According to GGA-PBEsol, ZnPbSi (space group P63/mmc) (remark: without LO-TO splitting) has a highest optical phonon frequency at Γ of 182 cm⁻¹.

According to GGA-PBE, zinc-blende Si0.5Ge0.5 (+1.2% biaxial strain in the (110) plane) (remark: without LO-TO splitting) has a highest optical phonon frequency at Γ of 397 cm⁻¹. Experiment gives Si0.5Ge0.5 (diamond-type random alloy, Fd-3m) a highest zone-centre phonon of 490 cm⁻¹ (film, 300 K, Raman scattering).

According to SevenNet-0 (machine-learned potential), chalcopyrite CuGaSe2 (at 2 GPa) (remark: without LO-TO splitting) has a highest optical phonon frequency at Γ of 229 cm⁻¹. When CuGaSe2 (chalcopyrite, I-42d) at ambient pressure is measured, the highest zone-centre phonon is 273 cm⁻¹ (single crystal, E mode, Raman).

According to SevenNet-l3i5 (machine-learned potential), AlIn5N6 (space group Cm) (remark: without LO-TO splitting) has a highest optical phonon frequency at Γ of 605 cm⁻¹.

At the GGA-PBEsol level, RePdAgIn (space group F-43m) (on the lattice of MnPdAgIn) (remark: without LO-TO splitting) shows a highest optical phonon frequency at Γ of 168 cm⁻¹.

According to r²SCAN, ZrOS (space group F-43m) (remark: without LO-TO splitting) has a highest optical phonon frequency at Γ of 376 cm⁻¹.

At the GGA-PBEsol level, Hf3Zr (space group Pmm2) (+1.2% biaxial strain in the (010) plane) (remark: without LO-TO splitting) shows a highest optical phonon frequency at Γ of 162 cm⁻¹.

At the PET-OMAD-S (machine-learned potential) level, BaCaPI (space group Pmm2) (remark: without LO-TO splitting) shows a highest optical phonon frequency at Γ of 286 cm⁻¹.